Calculated properties

We ran DFT (r2SCAN) on Sc4SeS2 [R-3m] and found that its shear modulus is 47 GPa and its Young's modulus is 119 GPa.
When La₂NiZn [P2₁/m] is calculated with r2SCAN+rVV10, the width of the hyperbolic range of photon energy is 0.00 eV, the chroma C* is 3, the lightness L* is 80, the redness a* is -1, the yellowness b* is 3 and the least plasma energy over polarisations is 2.15 eV.
When CaAgVO4 [Pnma] is calculated with DD-r2SCANH with spin-orbit coupling, the excess of the least direct gap over the band gap by DD-r2SCANH is 0.15 eV.
We ran phonons alone in r2SCAN, at 300 K on Nb₃Te₂ [I4/mmm] and found that its mean free path of electrons at 300 K in r2SCAN is 5.5 nm.
When the (112) surface of Sc2TiPt3 [Immm] is calculated with DFT (r2SCAN), the work function is 3.98 eV.
We ran DD-r2SCANH with spin-orbit coupling on CsCu₃Se₄Ti [P2₁/m] and found that its excess of the least direct gap over the band gap by DD-r2SCANH is 0.25 eV.
When the Cu₆GeZn₂(0 0 1) surface [Cmcm] is calculated with DFT (r2SCAN), the surface energy is 1.02 J/m².
We ran DFT (r2SCAN) on La3Se4 [I-43d] and found that its formation energy is -2.30 eV per atom. When it is measured, the formation enthalpy is -1340 kJ/mol (298 K).